Calculated properties

YPd4Ag [F-43m] | WC | mean atomic volume 17.2 Å3/atom
Ag2SrI4 [C2/m] | DFT-r2SCAN | theoretical density 4.780 g/cm3 | mean distance to the closest neighbouring atom 2.892 angstrom | unit cell dimension a 15.09 angstrom | cell length b 4.841 angstrom | c lattice constant 7.906 angstrom | β angle of the conventional unit cell 102.6 deg
germanium(IV) selenide [Pa-3] | MACE-MPA-0 (machine-learned potential) | mean atomic volume 25.3 Å3/atom
AuSbF6 [R-3] | BLYP (remark: without LO-TO splitting) | highest optical phonon frequency at Γ 523 cm^-1
Hg3Cd5S5Se3 [P3m1] | DFT-PBEsol (remark: without LO-TO splitting) | highest optical phonon frequency at Γ 284 cm^-1
Sr2ScSbO6 [R-3] | N12 | reciprocal of the direction-averaged inverse hole effective mass 2.417 m₀
ordered Ta0.5Nb0.5WC [P3m1] | HSEsol | computed E_gap 0.00 eV
LiCd2GaS4 [I-42m], biaxial ε∥ = -1.5%, (001) plane | HSE03 | lowest zone-centre optic mode frequency (negative when imaginary) 69.02 cm^-1
BeInAlSe4 [I-4] | r2SCAN+rVV10 | E_form -0.87 eV per atom
ordered Mg0.25Zn0.75Se [P-43m], constrained to the MgZn3S4 lattice | DFT-PBEsol | static dielectric constant κ 8.2
Rb4HClBr2 [P2/m], -3% uniaxial strain along [001], other dimensions held | DFT-HSE06 | computed E_gap 4.60 eV
ordered Mo0.5W0.5GeSi [Cmmm] | PET-OMAD-S (machine-learned potential) | lowest zone-centre optic mode frequency (negative when imaginary) 166.3 cm^-1
YInSi2O7 [C2] | SevenNet-0+D3(BJ) (machine-learned potential) | Hill-averaged shear modulus GH 55.44 GPa | Hill Young's modulus EH 146.9 GPa | highest Γ-point phonon frequency of the simulation cell 1058 cm^-1 | νH 0.325 | longitudinal wave speed cL in a polycrystal 6.938 km/s | vt (polycrystal) 3.533 km/s
VPdSi2 [P4/mmm] | rSCAN | electronic DOS in a window of about ±0.2 eV centered on the Fermi energy 0.595 states/eV per atom | ⟨vF⟩ 4.512 10⁵ m/s
Ti2N2O [I4/mmm] | DFT-PBEsol | elastic constant C33 257.2 GPa | elastic constant C44 28.48 GPa | νH 0.385 | longitudinal wave speed cL in a polycrystal 8.488 km/s | vt (polycrystal) 3.672 km/s | Debye temperature derived from elastic moduli 513.2 K
CaAu4Sb [F-43m] | DFT-PBEsol (remark: without LO-TO splitting) | highest optical phonon frequency at Γ 202 cm^-1
InZrAg [P6_3/mmc] | TM | electronic DOS in a window of about ±0.2 eV centered on the Fermi energy 0.752 states/eV per atom
LaIrGa3 [I4mm] | DFT-PBEsol (remark: without LO-TO splitting) | highest optical phonon frequency at Γ 234 cm^-1
Ca3PBr3 [Pm-3m] | SCAN+rVV10 | reciprocal of the direction-averaged inverse hole effective mass 0.446 m₀
Pt2CuAl3 [P-3m1] | DFT-HSE06 | electronic DOS in a window of about ±0.2 eV centered on the Fermi energy 0.163 states/eV per atom | Hill-averaged shear modulus GH 64.31 GPa | Hill Young's modulus EH 171.7 GPa | elastic constant C11 285.6 GPa | elastic constant C12 130.7 GPa | elastic constant C13 103.5 GPa
BiSb3Se4Te2 [Cm] | rVV10 (remark: doubtful: the gap is so narrow that the bands may be inverted) | reciprocal of the direction-averaged inverse hole effective mass 0.154 m₀
SnSi2Ge3 [I-4m2], uniaxial strain ∥ [001]: -1% | DFT-r2SCAN | unit cell dimension a 4.059 angstrom | c lattice constant 17.08 angstrom | theoretical density 4.636 g/cm3 | mean distance to the closest neighbouring atom 2.451 angstrom | min. Ge–1NN distance 2.421 angstrom | largest Ge–ligand distance in the first coordination shell 2.590 angstrom
ordered K0.5Na0.5AuS [Amm2] | DFT-PBEsol | lowest zone-centre optic mode frequency (negative when imaginary) 41.05 cm^-1 | average high-frequency dielectric constant 5.293 | polarization-averaged long-wavelength refractive index 2.300
La4Ti3O12 [R-3], biaxial ε∥ = +2.25%, (0001) plane | DFT-HSE06 | computed E_gap 4.34 eV; vs experiment: La4Ti3O12 (R-3): optical gap 3.9 eV (at an unstated temperature, from a diffuse-reflectance Tauc plot, on a powder)